| crystal | symmetry | theory | remark | result | experiment |
|---|---|---|---|---|---|
| Fe2NiGa | Imma | PBE | - | largest atomic moment 2.64 μB; magnetisation 1.18 T; size of the spin polarisation at Fermi level 8 %; lead of parallel spins over the best other order 164 meV per magnetic atom | Fe2NiGa (inverse Heusler, Hg2CuTi type, F-43m): saturation moment per atom 1.222 μB (SQUID magnetometry) |
| RbMn2S2 (rubidium manganese sulfide) | I4/mmm | PBE | - | largest atomic moment 3.03 μB; magnetisation 0.00 T; lead of parallel spins over the best other order -253 meV per magnetic atom | - |
| Rb2KFeF5 | Pmm2 | r2SCAN+U | - | largest atomic moment 3.46 μB; magnetisation 0.00 T; lead of parallel spins over the best other order -27 meV per magnetic atom | - |
| MnIrPt intermetallic | I4mm | r2SCAN | - | largest atomic moment 3.56 μB; magnetisation 0.00 T; size of the spin polarisation at Fermi level 0.0 %; lead of parallel spins over the best other order -204 meV per magnetic atom | - |
| CrFeAl2 intermetallic | Fm-3m | r2SCAN | - | largest atomic moment 3.03 μB; magnetisation 0.74 T; size of the spin polarisation at Fermi level 37 %; lead of parallel spins over the best other order 52 meV per magnetic atom | - |
| Na2AgHgF7 | Imma | HSE06 | - | largest atomic moment 0.98 μB; magnetisation 0.00 T | - |
| Cu6NiS7 (copper nickel sulfide) | P3m1 | r2SCAN | - | largest atomic moment 0.83 μB; lead of parallel spins over the best other order -17 meV per magnetic atom | - |
| GdCu2I5 (gadolinium copper iodide) | I4/m | r2SCAN+rVV10 | - | largest atomic moment 7.00 μB; magnetisation 0.00 T; lead of parallel spins over the best other order -2 meV per magnetic atom | - |
| LaCo4Ni intermetallic | P-6m2 | PBE | - | largest atomic moment 1.54 μB; magnetisation 0.78 T; size of the spin polarisation at Fermi level 79 %; lead of parallel spins over the best other order 65 meV per magnetic atom | - |
| Cu2ThO4 (copper thorium oxide) | I4_1/a | r2SCAN | - | largest atomic moment 0.60 μB; magnetisation 0.00 T; lead of parallel spins over the best other order -14 meV per magnetic atom | - |
| NiPd intermetallic | P4/nmm | r2SCAN | - | largest atomic moment 0.96 μB; magnetisation 0.50 T; size of the spin polarisation at Fermi level 64 %; lead of parallel spins over the best other order 18 meV per magnetic atom | - |
| Li2Mn3V2Cl12 (lithium manganese vanadium chloride) | C2/m | PBE | - | largest atomic moment 4.29 μB; magnetisation 0.00 T; lead of parallel spins over the best other order -31 meV per magnetic atom | - |
| YbCrSb (ytterbium chromium antimonide) | P4/nmm | r2SCAN+rVV10 | - | largest atomic moment 3.75 μB; magnetisation 0.00 T; size of the spin polarisation at Fermi level 0.0 %; lead of parallel spins over the best other order -466 meV per magnetic atom | - |
| Li2NiFe3F12 (lithium nickel iron fluoride) | P321 | r2SCAN+U | the magnetic order is undecided | largest atomic moment 4.09 μB; magnetisation 0.24 T; lead of parallel spins over the best other order -29 meV per magnetic atom | - |
| Ba2Co2O5 | C2/c | r2SCAN+U | - | largest atomic moment 2.65 μB; magnetisation 0.00 T; lead of parallel spins over the best other order -268.2 meV per magnetic atom | - |
| Cr2PtAu | P4/mmm | PBE | - | largest atomic moment 2.96 μB; magnetisation 0.00 T; size of the spin polarisation at Fermi level 0.0 %; lead of parallel spins over the best other order -486 meV per magnetic atom | - |